- Sr2VSe4 [I4/mmm]: LDA density of states N(E) averaged over approximately EF ± 0.2 eV 0.461 states/eV per atom, spin polarisation of the electronic states near the Fermi level 80.47 %, maximum site-projected spin moment 1.096 μ_B
- MnCoPd2Ni2 [P2/m], +0.75% uniaxial strain along [010]: PBEsol density of states N(E) averaged over approximately EF ± 0.2 eV 1.122 states/eV per atom, spin polarisation of the electronic states near the Fermi level -25.65 %, maximum site-projected spin moment 3.236 μ_B, E_strained − E_unstrained 0.416 meV per atom, axial stress under uniaxial loading (tensile positive) 1.339 GPa
- strontium indium oxide Sr6In2O [Fm-3m, no. 225]: r2SCAN+rVV10 density of states N(E) averaged over approximately EF ± 0.2 eV 1.122 states/eV per atom
- Co4AuSn5 [P4/mmm]: WC density of states N(E) averaged over approximately EF ± 0.2 eV 0.778 states/eV per atom, spin polarisation of the electronic states near the Fermi level -36.51 %, maximum site-projected spin moment 0.658 μ_B
- Pd2CuGa intermetallic [P4/mmm, no. 123], +0.8% biaxial strain in the (001) plane: SCAN density of states N(E) averaged over approximately EF ± 0.2 eV 0.189 states/eV per atom, average vF 6.489 10⁵ m/s
- titanium ruthenium carbide Ti2Ru6C [Fm-3m, no. 225]: PBEsol density of states N(E) averaged over approximately EF ± 0.2 eV 0.976 states/eV per atom
- fct CoPt, +2.25% shear strain between [100] and [001]: SOGGA density of states N(E) averaged over approximately EF ± 0.2 eV 1.086 states/eV per atom, average vF 3.881 10⁵ m/s, spin polarisation of the electronic states near the Fermi level -60.70 %, maximum site-projected spin moment 1.798 μ_B, E_strained − E_unstrained 3.248 meV per atom, shear stress component 3.615 GPa; vs measured: CoPt (P4/mmm): ordered moment = 1.7 μB (for Co, on a powder)
- silver cerium nitride Ag2CeN2 [P-3m1, no. 164]: r2SCAN density of states N(E) averaged over approximately EF ± 0.2 eV 0.119 states/eV per atom